Simulation summary

- tetragonal In2 S4 Te1 [I4/m]: r2SCAN+rVV10 calculated density 4.51 g/cm³, signed distance to the hull of all other phases (positive above) 48 meV per atom, cohesive energy per atom 3.38 eV/atom
- ScWC2 [Pnma]: r²SCAN E_form -0.43 eV/atom
- trigonal Hf5 Hg4 N4 [P3̄m1]: r²SCAN magnetic moment 0.00 μB per atom
- rhombohedral N8 Zr7 (0001) surface [R3̄m]: r²SCAN WF 5.43 eV
- trigonal Ag3 F2 Li1 [P3̄m1]: r2SCAN, with the LDA for the positron bulk positron lifetime 141 ps
- cubic Ce1 O8 Th3 (111) surface [Pm3̄m]: r²SCAN γ_surf 0.94 J/m^2
- triclinic Al5 Cr2 O18 V5 [P1̄]: r2SCANh magnetic moment 0.00 μB per atom
- Li8NbO6 [P-1]: r²SCAN cell volume per atom 8.6 Å3/atom
- tetragonal Ba1 La2 Ni1 O5 [I4/mcm]: r²SCAN shear modulus μ 46 GPa, Young's modulus 123 GPa
- orthorhombic Ca2 F4 Li1 Lu2 Na1 O8 Si2 [Fdd2]: PBEsol ΔSCF, scaled to measurement estimated lowest 4f→5d absorption energy of Ce³⁺ 3.01 eV
- Ag2MgCl4 [Fd-3m], (311) surface: r2SCAN+rVV10 (remark: perhaps lowered by a distortion) γ_surf 0.38 J/m^2
- SrO [P21/c]: r²SCAN cell volume per atom 18.1 Å3/atom [lab value: SrO (Fm-3m): volume 17.01 Å³/atom (diffraction)]
- Li6MgSiAs4 [I-42m]: r²SCAN B0 43 GPa
- monoclinic N4 Na1 Si6 [Cc]: r²SCAN shear modulus μ 90 GPa, Young's modulus 222 GPa
- KCu3Ge4Si3S12 [P-43n]: r2SCAN+rVV10 shear modulus μ 23 GPa, Young's modulus 58 GPa
- KCa7InSn6Te7O42 [P3]: HSE calculated energy band gap 4.53 eV
- CuMoO4-III [P-1], (010) surface, on: cation: r2SCAN+U E_ads(H₂O) on a metal or metalloid ion -0.65 eV, E_ads(NH₃) on a metal or metalloid ion -0.78 eV, H₂O adsorption energy minus NH₃ adsorption energy on a metal/metalloid cation 0.13 eV
- rhombohedral Ba2 Ca2 H9 Rb1 (101̄4) surface [R3̄m]: r2SCAN+rVV10 γ_surf 0.52 J/m^2
- tetragonal Ca1 Cr3 Na4 O12 [I4̄2d]: r²SCAN E_form -2.15 eV/atom
- cubic Ir3 Ni1 Zn4 [Im3̄m]: r²SCAN shear modulus μ 90 GPa, Young's modulus 236 GPa
- rhombohedral Cu3 S2 [R3m]: GGA-PBEsol cell volume per atom 15.2 Å3/atom
- hexagonal O1 Sn3 Zr5 [P6₃/mcm]: r²SCAN B0 130 GPa
- hexagonal Al3 Pd1 Ta2 [P6₃/mmc]: r²SCAN E_form -0.58 eV/atom
- ScMo3N6 [P63/mcm]: r²SCAN calculated density 6.81 g/cm³, signed distance to the hull of all other phases (positive above) -58 meV per atom, cohesive energy per atom 5.87 eV/atom